DFT results

[PBE+D3] rock-salt MgSe (Fm-3m): volume per atom = 20.9 Å^3/atom
[PBE+D3(BJ)] Cu2ZnSnO4 (#99): volume per atom = 13.6 Å^3/atom
[DFT (PBEsol)] Pb2FeNbO6 (#123): volume per atom = 12.4 Å^3/atom
[PBE+D3(BJ)] β-Si3N4: volume per atom = 10.5 Å^3/atom; vs observed: volume 10.39 Å³/atom (200 K, diffraction)